Computed values

platinum bismuth sulfide (PtBiS) (P2₁3), (001) face, 6.3-Å-thick slab
functional: HSEsol+SOC
calculated Eg (direct): 0.636 eV

HfZrN2O (I4mm)
functional: hybrid DFT (HSE06)
calculated Eg (direct): 3.207 eV

BiTe₂Br₄ (P1̄), two-dimensional crystal, 1 ML
functional: HISS+SOC
calculated Eg (direct): 1.690 eV

half-Heusler LiZnAs (F-43m)
functional: mTASK
calculated Eg (direct): 1.946 eV
experiment: band gap 1.5 eV (direct)

yttrium copper oxide (YCuO₃) (Pnma)
functional: DFT (PBEsol)
calculated Eg (direct): 0.354 eV

tin platinum selenide (Sn₂PtSe₆) (C2/m)
functional: DFT (r2SCAN)
calculated Eg (direct): 1.206 eV

Ag₂TeI₆ (P3̄1m), two-dimensional crystal, thickness of 2 layers
functional: HISS+SOC
calculated Eg (direct): 2.049 eV

BaCaAs2 (P-6m2), (11-20) surface, 14.2 Å film
functional: hybrid DFT (HSE06)
calculated Eg (direct): 0.506 eV

hafnium zirconium sulfide (HfZr₃S₈) (P2/m), two-dimensional crystal, thickness of 2 layers
functional: rev-vdW-DF2
calculated Eg (direct): 1.120 eV

magnesium mercury iodide (MgHgI₂) (R3̄m), (112̄0) face, 6.1-Å-thick slab
functional: hybrid DFT (HSE06)
calculated Eg (direct): 3.932 eV

potassium aluminum niobium oxide (KAl₂NbO₆) (C2/c), (001) face, 8.5-Å-thick slab
functional: DFT (PBEsol)
calculated Eg (direct): 2.787 eV

SrInBF₆ (P1)
functional: TM
calculated Eg (direct): 2.862 eV

avogadrite (KBF4) (Pnma), (100) surface, 13.0 Å film
functional: r²SCAN+rVV10
remark: doubtful
calculated Eg (direct): 8.149 eV

magnesium zinc oxide (MgZnO₂) (Pmmn), (100) face, 7.5-Å-thick slab
functional: hybrid DFT (HSE06)
calculated Eg (direct): 2.120 eV
experiment: MgZnO2 (alloy, P63mc): band gap 4.5 eV (film)

(100) MgZn₂Se₂Te surface (Imm2), 8.3-Å-thick slab
functional: HLE17
calculated Eg (direct): 2.934 eV

SnZnSe2 (P63mc)
functional: HSE06+D3(BJ)
calculated Eg (direct): 1.172 eV

(010) GaAl₄PAs₄ surface (Cm), 8.0-Å-thick slab
functional: hybrid DFT (HSE06)
calculated Eg (direct): 1.893 eV

potassium mercury selenide (KHgSe) (C2/m), (001) face, 14.5-Å-thick slab
functional: HSE06@PBE
calculated Eg (direct): 1.553 eV

magnesium cadmium zinc oxide (Mg₂CdZnO₄) (I4̄2m), (100) face, 9.4-Å-thick slab
functional: hybrid DFT (HSE06)
calculated Eg (direct): 0.978 eV

silver gallium sulfide (AgGaS₂) (Pmn2₁), (100) face, 7.8-Å-thick slab
functional: hybrid DFT (HSE06)
calculated Eg (direct): 2.756 eV
experiment: bulk AgGaS2 (chalcopyrite, I-42d): band gap 2.75 eV

magnesium cadmium telluride (MgCd₂Te₃) (Cmc2₁)
functional: GAM
calculated Eg (direct): 1.305 eV

KLiZnO2 (C2/m)
functional: DFT (PBEsol)
calculated Eg (direct): 2.284 eV

(010) In₅AsSb₄ surface (Cm), 4.6-Å-thick slab
functional: DFT (r2SCAN)
calculated Eg (direct): 1.661 eV

SrCuTaS4 (P21/m)
functional: hybrid DFT (HSE06)
calculated Eg (direct): 3.080 eV